HSE predicts that BaHfS3 (barium hafnium sulfide) (Cmcm, orthorhombic) (remark: doubtful: it includes the strain energy of another functional's geometry) has a heat of formation of -1.94 eV per atom. WC predicts that Ag3TeSe2SF (Cm) (remark: doubtful: it includes the strain energy of another functional's geometry) has a heat of formation of -0.22 eV per atom. HSE predicts that Pt2AuCu (P63/mmc) (remark: doubtful: it includes the strain energy of another functional's geometry) has a heat of formation of -0.11 eV per atom. PET-OMat-S (machine-learned potential) predicts that ordered WSe0.75Te1.25 (Cm, monoclinic) (remark: doubtful: it includes the strain energy of another functional's geometry) has a heat of formation of -0.23 eV per atom. r²SCAN predicts that Cu4Ni5Pd3Sn4 (Pmmm, orthorhombic) has a heat of formation of -0.13 eV per atom. SCAN predicts that Ga2S4Sb (I4/m, tetragonal) (remark: doubtful: it includes the strain energy of another functional's geometry) has a heat of formation of -0.50 eV per atom. SCAN gives Cd5S8Sn3 (Pmm2, orthorhombic) (remark: doubtful: it includes the strain energy of another functional's geometry) a heat of formation of -0.56 eV per atom. HSE gives AgBi2FO3 (P2_1/m, monoclinic) a heat of formation of -1.14 eV per atom. GGA-PBEsol gives Ca2Cu2Sn (C2/c, monoclinic) a heat of formation of -0.38 eV per atom. PET-OMAD-S (machine-learned potential) predicts that MgSc4Al5 (P4/mmm) has a heat of formation of -0.36 eV per atom. OFR2 predicts that TiWN (I41md) (remark: doubtful: it includes the strain energy of another functional's geometry) has a heat of formation of -0.89 eV per atom. r²SCAN+SOC gives AlGaPt2Sr2 (Ibam, orthorhombic) (remark: doubtful: it includes the strain energy of another functional's geometry) a heat of formation of -0.89 eV per atom. GGA-PBEsol predicts that Fe2Co5Ni5 (C2/m) has a heat of formation of -0.02 eV per atom. r²SCAN predicts that SrAuAs (I41md) has a heat of formation of -1.01 eV per atom. r²SCAN gives AsB5P2Sb2 (Imm2, orthorhombic) a heat of formation of 0.03 eV per atom. r²SCAN predicts that BaGa2LaPd2 (P-3m1, trigonal) (remark: doubtful: it includes the strain energy of another functional's geometry) has a heat of formation of -0.74 eV per atom. PET-OMat-S+D3(BJ) (machine-learned potential) predicts that LiNaPb2BrCl5 (P1) has a heat of formation of -1.63 eV per atom. rVV10 predicts that Hf2S5SeV (Cm, monoclinic) has a heat of formation of -1.34 eV per atom. r²SCAN predicts that NbO4V (C2/m, monoclinic) has a heat of formation of -2.82 eV per atom. vdW-DF2 gives hexagonal yttrium indate (P6_3cm, hexagonal) a heat of formation of -2.90 eV per atom. r²SCAN+SOC gives Pd12Sn3W (P4/mmm, tetragonal) a heat of formation of -0.35 eV per atom. GGA-PBEsol predicts that Cu2Ni2PdSc (Imm2, orthorhombic) has a heat of formation of -0.38 eV per atom. HSE predicts that Si3Ti2V (Amm2, orthorhombic) (remark: doubtful: it includes the strain energy of another functional's geometry) has a heat of formation of -0.54 eV per atom. HSE gives YTaO4 (yttrium orthotantalate) (I4_1md, tetragonal) a heat of formation of -3.35 eV per atom. In the lab, YTaO4 (M' monoclinic, P2/c) shows a formation enthalpy of -2067 kJ/mol, or -3.571 eV/atom (powder, 298 K, oxide melt solution calorimetry with literature oxide enthalpies). LDA predicts that MgNi2Zr (Fm-3m, cubic) (remark: doubtful: it includes the strain energy of another functional's geometry) has a heat of formation of -0.35 eV per atom. r²SCAN+SOC gives NbTe4 (niobium tetratelluride) (P4/mcc, tetragonal) a heat of formation of -0.36 eV per atom. r²SCAN gives Ge3Te4 (C2/m, monoclinic) a heat of formation of 0.02 eV per atom. GGA-PBEsol gives PdTa2 (Fmmm, orthorhombic) a heat of formation of -0.25 eV per atom. r²SCAN predicts that MgNi2P2 (I4/mmm, tetragonal) has a heat of formation of -0.60 eV per atom. r²SCAN-L predicts that AgAu3Sr2 (Cm, monoclinic) (remark: doubtful: it includes the strain energy of another functional's geometry) has a heat of formation of -0.66 eV per atom. r²SCAN predicts that Cu4Ga3O8Y (C2/m, monoclinic) has a heat of formation of -1.72 eV per atom. MACE-MPA-0 (machine-learned potential) gives Ge2SbTe3 (P2_1/m, monoclinic) (remark: doubtful: it includes the strain energy of another functional's geometry) a heat of formation of -0.02 eV per atom.